| formula | space group | case | observed | theory | remark | computed band gap [eV] |
|---|---|---|---|---|---|---|
| ReMoS4 | - | nanosheet, both in-plane lattice constants changed by +1.6% | - | PW91+SOC | - | 0.00 |
| TiSiC2 | No. 156 | under an applied pressure of 9 GPa | - | GGA-PBE | - | 1.18 |
| InTe | - | nanosheet, both in-plane lattice constants changed by +2% | - | GGA-PBEsol | - | 1.00 |
| LiH2N | P42/ncm | - | - | HSE06@PBE | - | 4.88 |
| SnGe2S2O4 | No. 1 | - | - | GGA-PBE | - | 1.78 |
| ordered Sn0.5Ge0.5Se2 | - | nanosheet, both in-plane lattice constants changed by +2.4% | - | HSEsol | - | 0.95 |
| NbNaO2 | No. 194 | - | - | AM05 | - | 1.45 |
| ordered Hf0.2Zr0.8N | No. 87 | -1.5% uniaxial deformation along [001], cell otherwise fixed | - | GGA-PBE | - | 0.00 |
| SnHgAg2Se4 | No. 121 | - | - | HSE06 hybrid DFT | - | 0.33 |
| ordered CdS0.5Se0.5 | No. 6 | -1.5% uniaxial deformation along [100], cell otherwise fixed | - | GGA-PBEsol | - | 0.69 |
| TiSi | Cmmm | +1.6% biaxial strain in the (010) plane, other dimensions held | unstrained TiSi (Pnma): band gap = 0 eV (metallic, no gap) | r2SCAN meta-GGA | - | 0.00 |
| ordered Zr0.5Ti0.5Se2 | No. 115 | under an applied pressure of 4.5 GPa | - | r2SCAN meta-GGA | doubtful: so small a gap may close between the k-points | 0.10 |
| 6H-SiC | - | uniaxial [11-20] strain of +1% | unstrained SiC (6H, P63mc): band gap = 3.0 eV (300 K) | GGA-PBE | - | 1.92 |
| CuLaSrO4 | No. 42 | - | - | rSCAN | - | 0.00 |
| BiLiO3 | No. 148 | - | BiLiO3 (Pccn): optical gap = 1.7 eV (diffuse reflectance) | GW (G0W0 from PBEsol) | - | 2.21 |
| In5Sb4Bi | R3m | - | - | HSE03 | - | 0.00 |
| Al4TaTi | No. 74 | - | - | GGA-PBE | - | 0.00 |
| SnMg3O4 | - | nanosheet | - | GGA-PBE | - | 2.17 |
| Sn2Si4C5Ge | No. 6 | uniaxial [100] strain of -2.4% | - | r2SCAN meta-GGA | - | 0.00 |
| Sc2S3 | No. 12 | - | Sc2S3 (Fddd): optical gap = 2.53 eV (at an unstated temperature, by diffuse reflectance, on a powder) | GGA-PBEsol | - | 0.89 |
| spinel Sn3N4 | - | - | band gap = 1.6 eV (γ, spinel, direct, approximate) | DFT-LDA | - | 0.97 |
| KNbS3 | R3m | - | - | HSE06@PBE | - | 1.45 |
| FeLi2O3 | No. 12 | - | - | GGA-PBEsol | - | 0.00 |
| AuKC2N2 | No. 148 | - | - | GGA-PBE | - | 2.96 |
| NbTa5C3 | No. 8 | under biaxial strain of -3% in the (100) plane | - | r2SCAN meta-GGA | - | 0.00 |
| V2AgLaO6 | No. 123 | under an applied pressure of 8 GPa | - | GGA-PBEsol | - | 0.00 |
| WSiC2 | P63mc | -3% uniaxial strain along [11-20] | - | GGA-PBE | - | 0.00 |
| ordered W0.5Mo0.5SSe | No. 187 | uniaxial [1-100] strain of +0.5% | W0.5Mo0.5SSe (alloy, P63/mmc): optical gap = 1.74 eV (nanostructure, UV-Vis absorbance) | rev-vdW-DF2 | - | 0.55 |
| HfWSTe3 | - | nanosheet | - | GGA-PBEsol | - | 0.00 |
| SnS2 | - | nanosheet, +4% uniaxial strain along the shortest lattice vector, other dimensions fixed | - | PBEsol0 | - | 2.89 |
| NiPdCoCr3 | No. 99 | - | - | optB88-vdW | doubtful | 0.00 |
| BiNaRb2F6 | No. 123 | - | - | mBJ | - | 4.63 |